Computed values

Within r²SCAN, D0a TaNi3 is found to have a formation energy from the elements of -0.3 eV atom⁻¹.

Within r2SCAN+rVV10, AuVP2Se6 (P1, no. 1) is found to have a formation energy from the elements of -0.3 eV atom⁻¹.

Ca3Rh2P2 (Pbcm) was studied in r²SCAN, where its formation energy from the elements equals -1.1 eV atom⁻¹.

Cu64S (Fm-3m) (no spin) was studied in r²SCAN, where its formation energy from the elements equals 0.0 eV atom⁻¹.

BeGeAsP (Cc, no. 9) was studied in r2SCAN+rVV10, where its formation energy from the elements equals -0.3 eV atom⁻¹.

Mn3CoSi4 (R3) was studied in r²SCAN, where its formation energy from the elements equals -0.3 eV atom⁻¹.

Within r²SCAN, Na3BN2 (P2_1/c, no. 14) is found to have a formation energy from the elements of -0.7 eV atom⁻¹.

Within optB86b-vdW, Ge3Te4 (R-3m, no. 166) is found to have a formation energy from the elements of -0.1 eV atom⁻¹.

Within r²SCAN, MgAg6Al3 (P2_1/m, no. 11) is found to have a formation energy from the elements of -0.1 eV atom⁻¹.

Within r²SCAN, CuZn4Sn3P16O48 (P1, no. 1) is found to have a formation energy from the elements of -2.1 eV atom⁻¹.

Mg3Pd2Ga9 (Immm, no. 71) was studied in r2SCAN+rVV10, where its formation energy from the elements equals -0.3 eV atom⁻¹.

cobalt blue (CoAl2O4) was studied in r²SCAN, where its formation energy from the elements equals -2.7 eV atom⁻¹. In experiments on it, the formation enthalpy is -1948.9 kJ/mol (298 K).

zirconium molybdate phosphate (Pbcn, no. 60) was studied in HSE06, where its formation energy from the elements equals -2.8 eV atom⁻¹.

La6Ir3Cd (P2_1/m, no. 11) was studied in r2SCAN+rVV10, where its formation energy from the elements equals -0.6 eV atom⁻¹.

RbTmBr4 (C2/c, no. 15) was studied in r2SCAN+rVV10, where its formation energy from the elements equals -2.1 eV atom⁻¹.

Co5Os11 (P4/mmm, no. 123) was studied in r²SCAN, where its formation energy from the elements equals 0.3 eV atom⁻¹.

orthorhombic calcium metaplumbate was studied in r2SCAN+rVV10, where its formation energy from the elements equals -2.0 eV atom⁻¹.

Within r2SCAN+rVV10, ThTaB4 (Cmmm, no. 65) (no spin) is found to have a formation energy from the elements of -0.7 eV atom⁻¹.

Nb2NiTe4 (P-3m1, no. 164) was studied in r2SCAN+rVV10, where its formation energy from the elements equals -0.4 eV atom⁻¹.

ErFeO3 (Pnma) was studied in r²SCAN, where its formation energy from the elements equals -2.9 eV atom⁻¹. Experiment gives it a formation enthalpy of -1400 kJ/mol (298.15 K, solid-state electrochemical cells and DSC).

Within r²SCAN, CaRh2Ge2 (I4/mmm, no. 139) is found to have a formation energy from the elements of -0.9 eV atom⁻¹.

NaI3O8 (P-4, no. 81) was studied in r²SCAN, where its formation energy from the elements equals -0.5 eV atom⁻¹.

Within r2SCAN+rVV10, Ag3BiTe4 (P-1) is found to have a formation energy from the elements of -0.1 eV atom⁻¹.

gallium-I was studied in r2SCAN+rVV10, where its formation energy from the elements equals 0.0 eV atom⁻¹.